Simulation summary

[vdW-DF-C09] SrBr2 (P42/mnm): volume = 37 Å^3/atom; vs experiment: SrBr2 (P4/n): volume 32.08 Å³/atom (diffraction)
[PET-MAD-S 1.6 (machine-learned potential)] ordered LaRu3Si0.5Ge1.5 (P-6m2, no. 187), under biaxial strain of -3.6% in the (0001) plane: volume = 17 Å^3/atom
[revPBE] SnSi2 (P-3m1): volume = 26 Å^3/atom
[GGA-PBEsol] B1 scandium nitride, under biaxial strain of +1.5% in the (001) plane: volume = 11 Å^3/atom; vs experiment: unstrained ScN (Fm-3m): volume 10.94 Å³/atom (diffraction)
[SevenNet-0 (machine-learned potential)] Ni2AlAs (Pmc2_1, no. 26), under biaxial strain of +1% in the (100) plane: volume = 14 Å^3/atom
[r²SCAN] ordered W0.375Mo0.625N (P-3m1, no. 164) (remark: doubtful: the cells may differ in a second way, such as a distortion that only some of them made, so their differences needn't come from the stated change): volume = 10 Å^3/atom
[PET-MAD-S 1.6 (machine-learned potential)] PbMgSSe (Pmm2, no. 25): volume = 30 Å^3/atom
[MACE-MPA-0 (machine-learned potential)] SrMnS3 (P6_3mc, no. 186): volume = 21 Å^3/atom
[MACE-MPA-0 (machine-learned potential)] InAlNAs (R3m, no. 160): volume = 19 Å^3/atom
[GGA-PBEsol] PdNi3Si2 (P-3m1), at 6 GPa: volume = 11 Å^3/atom
[rVV10] SnReS3Se (P3m1, no. 156), pressurized to 0.5 GPa: volume = 22 Å^3/atom
[GGA-PBEsol] InAgCu2 (P-3m1, no. 164): volume = 16 Å^3/atom
[GGA-PBEsol] tetragonal sodium niobate (P4/mbm, no. 127), under biaxial strain of -1% in the (100) plane: volume = 12 Å^3/atom; vs experiment: unstrained NaNbO3 (Pbcm): volume 11.88 Å³/atom (diffraction)
[GGA-PBE] MoSn3S8 (R-3m, no. 166), under biaxial strain of -3.6% in the (11-20) plane: volume = 23 Å^3/atom
[GGA-PBEsol] Mn3IrN (Pm-3m), +0.5% biaxial strain in the (001) plane (remark: doubtful): volume = 10 Å^3/atom; vs experiment: unstrained Mn3IrN (Pm-3m): volume 11.98 Å³/atom (diffraction)
[EAM (force field)] FePtNi2 (C2/m, no. 12): volume = 12 Å^3/atom
[r2SCAN+D3(BJ)] ordered GaTe0.5Se0.5 (R3m, no. 160): volume = 27 Å^3/atom
[r²SCAN] PbSi2 (P3m1, no. 156): volume = 26 Å^3/atom
[MACE-MPA-0 (machine-learned potential)] PtAgAu2 (P2/m, no. 10): volume = 17 Å^3/atom
[GGA-PBEsol] sulfur (S) (P3_221, no. 154): volume = 25 Å^3/atom; vs experiment: S (Fddd): volume 25.76 Å³/atom (298 K, diffraction)
[PET-MAD-S 1.6 (machine-learned potential)] ordered Zr0.5Ti0.5TaSi (Amm2, no. 38), pressurized to 9 GPa: volume = 16 Å^3/atom
[DFT-LDA] NbTiMoN3 (Amm2, no. 38), under biaxial strain of -0.8% in the (001) plane: volume = 10 Å^3/atom
[SevenNet-0 (machine-learned potential)] ilmenite-type magnesium metagermanate: volume = 10 Å^3/atom; vs experiment: volume 9.67 Å³/atom (diffraction)
[DFT-LDA] MgPbCl2Br2 (Cm): volume = 26 Å^3/atom
[PBE+D3(BJ)] Pb2HgS2Te (P3m1, no. 156): volume = 30 Å^3/atom
[PET-OMat-S (machine-learned potential)] La2BiAlO6 (P4/mmm, no. 123): volume = 14 Å^3/atom
[GGA-PBE] InAl2N3 (Immm, no. 71): volume = 10 Å^3/atom
[r2SCAN+D3(BJ)] InGaS3 (R-3, no. 148), +0.75% [0001] uniaxial strain: volume = 20 Å^3/atom
[GGA-PBEsol] L12 yttrium trialuminide (Pm-3m, no. 221): volume = 19 Å^3/atom
[GGA-PBE] GaBAsSb (Pmm2, no. 25), +3% [100] uniaxial strain: volume = 21 Å^3/atom
[PET-MAD-S 1.6 (machine-learned potential)] Y2AlP3 (P-6m2): volume = 21 Å^3/atom
[PET-OMat-S (machine-learned potential)] TiTa2NbO8 (Cmm2, no. 35): volume = 12 Å^3/atom